Calculated properties

Q: What does rVV10 give for P₂OS₂ in Cmc2₁ (constrained to the As₂OS₂ lattice) (remark: without LO-TO splitting)?
A: The highest optical phonon frequency at Γ is 1080 1/cm.

Task: estimate the PBEsol+DMFT result for NbCu₅ in F4̄3m (at 6 GPa).
Answer: highest long-lived on-site d-electron moment in the paramagnetic (PM) phase 0.163 μB, largest instantaneous d-electron local moment 1.818 μB and quasiparticle mass enhancement 1.088

Q: What does DFT-r2SCAN give for Zr₅Mo in C2/m?
A: The unit cell dimension a is 11.10 Å, the cell parameter along the b axis is 3.413 Å, the unit cell dimension c is 7.365 Å, the crystallographic density Dx is 6.999 g cm⁻³, the mean nearest-neighbor separation is 2.884 Å and the conventional-cell β is 110.1 degrees.

Task: estimate the rSCAN result for ScSe in P6₃mc.
Answer: density of states within about 0.2 eV of the Fermi energy 1.668 states/eV per atom, avg. Fermi velocity vF 1.437 10⁵ m/s and ΔE relative to P63/mmc 448.1 meV per atom

Q: What does TM give for Nb₄AlC₂P in P6̄m2?
A: The mean atomic volume is 14 Å³/atom.

Task: estimate the DFT-HSE06 result for ordered TiTa₂.₅Nb₀.₅ in I4/mmm.
Answer: density of states within about 0.2 eV of the Fermi energy 1.283 states/eV per atom

Q: What does Stillinger-Weber (force field) give for Cd₂HgZnSe₄ in R3m (remark: without LO-TO splitting)?
A: The highest optical phonon frequency at Γ is 312 1/cm.

Q: What does vdW-DF-cx give for monoclinic Ga₂O₃ (biaxially strained by +1.5% in the (010) plane)?
A: The E(ε) − E(0) is 4.880 meV per atom and the avg. in-plane stress (+ = tension) is 4.726 GPa.

Q: What does DFT-r2SCAN give for BaTiAs₂ in P6₃/mmc (biaxially strained by +3.6% in the (0001) plane)?
A: The min. optical phonon freq. at Γ (imag. as negative) is 63.76 1/cm.

Q: What does optB88-vdW give for Li₂BaCaAs₂ in P3̄m1?
A: The elastic modulus C13 is 24.10 GPa, the elastic modulus C33 is 67.18 GPa, the elastic modulus C44 is 35.60 GPa, the VRH Poisson's ratio is 0.192, the vL (polycrystal) is 4.711 km s⁻¹ and the aggregate shear-wave velocity VS is 2.910 km s⁻¹.

Q: What does evGW0@PBEsol give for SrC₂ in C2/m?
A: The computed band gap Eg is 4.4 eV.

Task: estimate the DFT-r2SCAN result for ordered PbGe₁.₅Si₁.₅ in Pm.
Answer: mean atomic volume 26 Å³/atom

Q: What does DFT-r2SCAN give for NbW in Fd3̄m (-2% [001] uniaxial strain)?
A: The density of states within about 0.2 eV of the Fermi energy is 0.623 states/eV per atom, the avg. Fermi velocity vF is 7.484 10⁵ m/s, the E(ε) − E(0) is 6.458 meV per atom and the σ (uniaxial, tension positive) is -6.239 GPa.

Task: estimate the PET-OMat-S (machine-learned potential) result for Ca4As2HI in R-3m.
Answer: bulk modulus B 29 GPa

Q: What does DFT-PBEsol give for Y₂Zn in I4/mcm?
A: The formation enthalpy is -0.2 eV/atom.

Task: estimate the DFT (LDA) result for Pt₅AgP in P4/mmm.
Answer: density of states within about 0.2 eV of the Fermi energy 0.744 states/eV per atom

Task: estimate the DFT-PBEsol result for Sr₂AuAs in R3m (remark: doubtful: the gap is so narrow that the bands may be inverted).
Answer: average electron effective mass 0.38 m_0

Q: What does HSEsol give for Ga2AlP2As in Cm?
A: The computed direct gap Eg,dir is 2.279 eV.

Task: estimate the DFT-HSE06 result for Sc3Al3PNO6 in Cm.
Answer: computed band gap Eg 3.0 eV

Task: estimate the GFN1-xTB (tight binding) result for rock-salt TiC in Fm3̄m (+1.5% [001] uniaxial strain).
Answer: mean atomic volume 10 Å³/atom
In the lab, unstrained TiC (Fm-3m) shows a volume of 10.13 Å³/atom (diffraction).

Task: estimate the MACE-MPA-0 (machine-learned potential) result for Sr₅MgO₆ in C2/m.
Answer: min. optical phonon freq. at Γ (imag. as negative) -106.4 1/cm

Q: What does DFT (LDA) give for LiNiH3 in Pm-3m?
A: The formation enthalpy is -0.4 eV/atom.

Task: estimate the HISS result for Ag₂SnSTe₂ in Cmc2₁.
Answer: computed band gap Eg 0.9 eV

Q: What does DFT-HSE06 give for MgHfRh4Zn2 in P4/mmm (remark: doubtful: it includes the strain energy of another functional's geometry)?
A: The formation enthalpy is -0.9 eV/atom.

Q: What does vdW-DF-C09 give for Y4SbAs3 in Pm-3m?
A: The mean atomic volume is 25 Å³/atom.

Q: What does DFT (LDA) give for BiAlO₃ in Amm2 (remark: doubtful: it includes the strain energy of another functional's geometry)?
A: The formation enthalpy is -2.5 eV/atom.

Q: What does DFT-PBEsol give for KAgMgS₂ in P2/c (remark: doubtful)?
A: The directionally averaged hole effective mass (harmonic mean) is 0.707 m_0.

Q: What does PET-OMat-S (machine-learned potential) give for Co₂WSi₃ in P4̄m2?
A: The formation enthalpy is -0.3 eV/atom.

Q: What does DFT-HSE06 give for RbLiMgTe₂ in I4̄m2?
A: The computed direct gap Eg,dir is 3.220 eV.

Task: estimate the DFT-r2SCAN result for PbMgSSe in R3m.
Answer: average electron effective mass 0.30 m_0

Task: estimate the r²SCAN+D4 result for 6H-SiC in P63mc (-0.5% biaxial strain in the (10-10) plane).
Answer: E(ε) − E(0) 0.939 meV per atom and avg. in-plane stress (+ = tension) -2.957 GPa

Task: estimate the AM05+SOC result for FrScSe₂ in P6₃/mmc.
Answer: computed band gap Eg 1.2 eV